Calculated properties

formula, symmetry, system, theory, remark, computed band gap [eV], observed
LaMnZn2, P4/mmm, "ε_[100] = -2%, uniaxial", DFT-PBE, -, 0.00, -
ordered Ge0.5Si0.5O2, I-4, "ε_[001] = +2%, uniaxial", HSE06@PBE, -, 6.68, -
ordered Al0.25Ga0.75N, Pmm2, -, HSE06@PBE, -, 2.49, "Al0.25Ga0.75N (alloy, amorphous): optical gap = 4.1 eV (film, from transmission cutoff near 300 nm, UV-visible transmission)"
Ga2AlN3, P3m1, -, HSE06@PBE, -, 3.41, "Ga2AlN3 (alloy, P63mc): band gap = 4.09 eV (film, photoluminescence peak)"
ordered ZnS0.5Se0.5, P3m1, +1% isotropic strain within the (0001) plane, rVV10, -, 1.19, -
ordered Si0.5Ge0.25Sn0.25, P3m1, "ε_[0001] = +0.5%, uniaxial", DFT (LDA), -, 0.00, -
ZnGeN2 (zinc germanium nitride), R3m, -0.8% isotropic strain within the (0001) plane, PW91, -, 0.00, "unstrained ZnGeN2 (orthorhombic, Pna21): band gap = 3.3 eV (direct)"
TaNbO5, I4mm, -, DFT-PBE, -, 1.32, -
cubic rubidium manganese fluoride, -, -, DFT-PBEsol, not the ground state, 1.21, -
Si2CO2, I-4m2, -, r²SCAN+rVV10, -, 3.19, -
ordered InP0.6As0.4, Cm, "ε_[001] = -1.5%, uniaxial", hybrid DFT (HSE06), -, 0.91, "InP0.6As0.4 (alloy, F-43m): band gap = 0.93 eV (film, 4 K, photoluminescence)"
BaAuInAs2, P3m1, "ε_[0001] = -1.5%, uniaxial", hybrid DFT (HSE06), -, 0.00, -
HgSiO3, C2/m, -, hybrid DFT (HSE06), -, 1.74, -
hexagonal-diamond germanium, -, -, DFT (r2SCAN), doubtful: so small a gap may close between the k-points, 0.08, -
CoCuAl2, R3m, -, WC, -, 0.00, -
ordered MoSe1.5Te0.5, P3m1, -1.6% isotropic strain within the (0001) plane, DFT (LDA), -, 0.58, "MoSe1.5Te0.5 (alloy, P63/mmc): optical gap = 1.42 eV (1 layer, photoluminescence peak)"
CsSr2AsCl2, P-6m2, "+1.5% shear, axes [0001] and [1-100]", DFT (r2SCAN), -, 0.75, -
TaSi4C3Ge2, P3m1, at a pressure of 0.5 GPa, rVV10, -, 0.00, -
YSc2N3, P4/mmm, -1.5% biaxial strain in the (100) plane, hybrid DFT (HSE06), "doubtful: the step to a band edge, which was taken from another method's bands, may not hold here", 0.72, -
Ti2WGe6, C222, -3% biaxial strain in the (001) plane, DFT (r2SCAN), -, 0.00, -
Cd5MnSe2Te4, Cm, -, DFT (LDA), -, 0.18, -
TaCr3Si4, R3, "+3% [0001] uniaxial strain, lateral dimensions fixed", DFT-PBEsol, -, 0.00, -
Ge2BiSbS5, R3m, +3% uniaxial strain along [1-100], rev-vdW-DF2, -, 0.00, -
ordered Hf0.25Ti0.75O2, Immm, +3.6% isotropic strain within the (001) plane, DFT-PBEsol, -, 1.72, -